Simulation summary

| Crystal | Space group | Case | Theory | Cell volume per atom [Å³/atom] | experiment |
|---|---|---|---|---|---|
| monoclinic ZnSnF6 | Pm, no. 6 | - | PET-OMAD-S (machine-learned potential) | 13.0 | ZnSnF6 (R-3): volume 13.55 Å³/atom (diffraction) |
| monoclinic ZnCdW2O8 | P2, no. 3 | - | SevenNet-l3i5 (machine-learned potential) | 12.4 | - |
| orthorhombic MgSnO2 | Imma, no. 74 | Imm2-ordered | DFT-PBE | 17.9 | - |
| tetragonal TiSi3O8 | P-4m2, no. 115 | +1% axial strain in the [001] direction | DFT-PBEsol | 18.8 | - |
| orthorhombic RuPtO4 | Cmmm, no. 65 | - | DFT-PBEsol | 10.6 | - |
| monoclinic InGa3As4 | Cm, no. 8 | under biaxial strain of +0.8% in the (100) plane | DFT-PBE | 25.6 | - |
| CuPt-ordered InGaP2 | - | - | MACE-MPA-0 (machine-learned potential) | 23.9 | - |
| cubic Tl3BiF6 | Fm-3m, no. 225 | at 0.5 GPa | DFT-PBE | 23.3 | - |
| VNbC2 | Imma | - | DFT-PBE | 10.2 | - |
| hexagonal Na2Be3S4 | P-6m2, no. 187 | under biaxial strain of -1.2% in the (0001) plane | PET-OMat-S (machine-learned potential) | 20.0 | - |
| rhombohedral CdSnSb2 | R3m, no. 160 | - | MACE-MPA-0 (machine-learned potential) | 36.0 | - |
| AlB2-type ScB2 | - | +2% axial strain in the [11-20] direction | RPBE | 10.3 | unstrained ScB2 (P6/mmm): volume 10.08 Å³/atom (diffraction) |